Simulation summary

We ran r²SCAN+rVV10 on AgSe2Yb (P212121) and found that its volume is 23.9 Å³ per atom.
We ran DFT (r2SCAN) on Fe3Ir3Rh2 (Pmmm) and found that its volume is 13.4 Å³ per atom.
When B2Er2Na2O7 (P21/c) is calculated with DFT (r2SCAN), the volume is 11.2 Å³ per atom.
We ran DFT (r2SCAN) on IrNpO6Rb (Imma) and found that its volume is 16.3 Å³ per atom.
We ran r²SCAN+rVV10 on CsBeUSe3 (Cmcm) and found that its volume is 30.1 Å³ per atom.
When Ce3ClGa4 (I4/mcm) is calculated with DFT (r2SCAN), the volume is 23.0 Å³ per atom. When it is measured, the volume is 23.09 Å³/atom (293 K, diffraction).
When NpO3Sc (Pnma) is calculated with DFT (r2SCAN), the volume is 13.0 Å³ per atom.
We ran r²SCAN+rVV10 on C34H44 (P-1) and found that its volume is 8.1 Å³ per atom. Experiment gives it a volume of 8.63 Å³/atom (223 K, diffraction).